monoclinic IrPt2NiSi4 (space group Pm), (100) in-plane biaxial strain of +3%
functional: LDA
atomic volume: 14.2 Å3/atom

rhombohedral InGa3Al2P6 (space group R3), uniaxial strain ∥ [1-100]: -0.5%
functional: PBEsol
mh* (harmonic average over directions): 0.299 m_e
E_strained − E_unstrained: 0.223 meV atom⁻¹
uniaxial normal stress (compression negative): -0.620 GPa

trigonal Cd3S2Se (space group P3m1)
functional: PBE
atomic volume: 27.1 Å3/atom

rhombohedral Cu3Co3O8 (space group R-3m)
functional: MS2
total magnetic moment per atom: 0.01 μB per atom

hexagonal V3Mn3Sn2 (space group P-6m2)
functional: revPBE
DOS near EF (about ±0.2 eV): 0.893 states/eV per atom
electron spin polarization in an energy window around EF: 6.34 %
maximum spin magnetic moment on a single atom: 1.596 Bohr magnetons

orthorhombic HfNbTi2O8 (space group Cmmm)
functional: PBEsol
atomic volume: 11.2 Å3/atom

tetragonal Na4SrS2F2 (space group P4/mmm)
functional: r2SCAN+D3(BJ)
me*: 0.54 m_e

MoO3, atomically thin sheet
functional: HSE03
calculated band gap: 2.88 eV

orthorhombic NbW2ReS8 (space group Pmm2), uniaxial strain ∥ [001]: -0.8%
functional: GFN1-xTB (tight binding)
remark: doubtful: it relaxed to a cell whose proportions differ from the given one's by over 8%
me*: 2.45 m_e

cubic Ni2ZnSi (space group Fm-3m)
functional: PBEsol
DOS near EF (about ±0.2 eV): 0.431 states/eV per atom
average vF: 6.948 10⁵ m/s
polycrystalline shear modulus in the Voigt-Reuss-Hill approximation: 49.62 GPa
Young's modulus (Voigt–Reuss–Hill average): 137.4 GPa
C11: 223.1 GPa
C12: 186.9 GPa

orthorhombic InAlBi2 (space group Amm2)
functional: PBE+D3
remark: doubtful: it includes the strain energy of another functional's geometry
ΔHf: 0.09 eV atom⁻¹

SnN (space group Fm-3m)
functional: PBE
DOS near EF (about ±0.2 eV): 0.454 states/eV per atom
average vF: 8.068 10⁵ m/s
polycrystalline shear modulus in the Voigt-Reuss-Hill approximation: 54.77 GPa
Young's modulus (Voigt–Reuss–Hill average): 143.4 GPa
C11: 191.7 GPa
C12: 91.67 GPa

monoclinic Ti4NbN5 (space group C2/m)
functional: PET-OMAD-S (machine-learned potential)
remark: without LO-TO splitting
maximum zone-center phonon frequency (no LO-TO splitting): 604 cm^-1

anatase HfO2, (001) in-plane biaxial strain of +1%
functional: PBEsol
atomic volume: 13.9 Å3/atom
observed: unstrained HfO2 (P21/c): volume = 11.53 Å³/atom (diffraction)

hexagonal CaV9Rh (space group P6_3/mmc)
functional: PBE
total magnetic moment per atom: 0.00 μB per atom

hexagonal CdSe (space group P6_3/mmc)
functional: PET-OMAD-S (machine-learned potential)
C44: 6.79 GPa

orthorhombic EuCo5As3 (space group Cmcm)
functional: PBE+U
atomic volume: 14.7 Å3/atom

GaN (space group R-3m)
functional: r²SCAN
atomic volume: 12.0 Å3/atom
observed: GaN (P63mc): volume = 11.52 Å³/atom (diffraction)

monoclinic GeSi3O8 (space group C2), uniaxial strain ∥ [010]: +1.2%
functional: HSE06@PBE
calculated band gap: 6.72 eV

CdZnS2 (space group P3m1), on the lattice of CdZnSe2
functional: PBEsol
lowest q = 0 optical phonon frequency ν_opt (minus sign if imaginary): 61.79 cm^-1

hexagonal AlSb (space group P6_3/mmc)
functional: PBEsol
ΔHf: 0.01 eV atom⁻¹
observed: AlSb (F-43m): formation enthalpy = -50.2 kJ/mol

monoclinic Sn2Bi2Te5 (space group Cm)
functional: PET-MAD-S 1.6 (machine-learned potential)
atomic volume: 35.4 Å3/atom

tetragonal SiO2 (space group I4_1/amd)
functional: HSEsol
calculated Eg (direct): 8.888 eV
observed: SiO2 (P42/mnm): optical gap = 8.75 eV (single crystal, 290 K, optical absorption threshold)

hexagonal TaWCo6 (space group P-6m2), (11-20) in-plane biaxial strain of +1.5%
functional: EAM (force field)
atomic volume: 12.3 Å3/atom

cubic K2TaNbO6 (space group Fm-3m)
functional: PBE0
calculated band gap: 3.84 eV
observed: KTa0.5Nb0.5O3 (alloy): band gap = 3.6 eV

trigonal Au5CoSn6 (space group P-3m1)
functional: r²SCAN
calculated band gap: 0.00 eV

CrPtTe4 (space group P2/m)
functional: LDA
remark: doubtful: it includes the strain energy of another functional's geometry
ΔHf: -0.17 eV atom⁻¹

trigonal InGa3Te4 (space group P3m1)
functional: LDA
DOS near EF (about ±0.2 eV): 0.020 states/eV per atom

monoclinic HfSi5N8 (space group Pm)
functional: SCAN
remark: doubtful
me*: 1.39 m_e

monoclinic Sb4S2TeSeI4 (space group Pm), under +2.4% shear between [010] and [100]
functional: PBE+D3(BJ)
mean nearest-neighbour distance: 2.785 Å
d_min(S–first shell): 2.498 Å
maximum first-shell bond length around sulfur: 2.730 Å

BaTe2 (space group I4/mcm)
functional: PBE0
calculated band gap: 1.58 eV

InN (space group P-6m2)
functional: optB86b-vdW
DOS near EF (about ±0.2 eV): 0.192 states/eV per atom
average vF: 3.783 10⁵ m/s